Calculated properties

We ran PBE+D3(BJ) on InTe [P6₃/mmc, no. 194] (under uniaxial strain of -0.8% in the [112̄0] direction) and found that its E(ε) − E(0) is 0.318 meV atom⁻¹ and its longitudinal stress in uniaxial tension (+) or compression (−) is -0.361 GPa.
As measured, Mg0.25Zn0.75O (alloy, wurtzite, P63mc) has a band gap of 3.8 eV (film, 300 K, optical absorption). When ordered Mg₀.₂₅Zn₀.₇₅O [Cm, no. 8] (uniaxial ε_[001] = +1%, ε⊥ = 0) is calculated with PBE, the theoretical VBM–CBM gap is 1.39 eV.
When Cd₂PCl [R3m, no. 160] (constrained to the Cd₂AsCl lattice) is calculated with PBE+D3(BJ), the theoretical VBM–CBM gap is 0.00 eV.
When InGe [F4̄3m, no. 216] is calculated with PBEsol, the E_f is 0.31 eV per atom.
When RuAl2 [Fddd] (+2% uniaxial strain along [100], other dimensions held) is calculated with r2SCAN, the E(ε) − E(0) is 5.911 meV atom⁻¹ and the longitudinal stress in uniaxial tension (+) or compression (−) is 6.944 GPa.
We ran PBE on a two-dimensional (2D) nanosheet of PtPI (biaxial in-plane strain ε = +1%) and found that its E(ε) − E(0) is 1.830 meV atom⁻¹ and its mean in-plane stress (σxx + σyy)/2 (negative in compression) is 0.740 N/m.
Measurements on CaSi2 (P-3m1) find a volume of 22.25 Å³/atom (diffraction). We ran r2SCAN on EuGe2-type CaSi₂ and found that its atomic volume is 21.5 Å^3/atom.
We ran PBEsol on a two-dimensional (2D) nanosheet of InGaSSe (biaxial in-plane strain ε = +1.5%) and found that its E(ε) − E(0) is 3.527 meV atom⁻¹ and its mean in-plane stress (σxx + σyy)/2 (negative in compression) is 1.142 N/m.
We ran r2SCAN on CrSO₄ [Pnma, no. 62] and found that its net spin moment is 0.00 μB per atom.
We ran LDA on Ga₇CCl₁₂ [R3̄, no. 148] (at 2 GPa) and found that its D(E) averaged from about 0.4 eV below to about 0.4 eV above EF is 0.156 states/eV per atom.
As measured, BP (F-43m) has a volume of 11.68 Å³/atom (diffraction). We ran GFN1-xTB (tight binding) on zincblende BP and found that its atomic volume is 12.0 Å^3/atom.
When Ti [Im3̄m, no. 229] (at 20 GPa) is calculated with r2SCAN, the D(E) averaged from about 0.2 eV below to about 0.2 eV above EF is 1.772 states/eV per atom and the average Fermi velocity is 3.583 10⁵ m/s.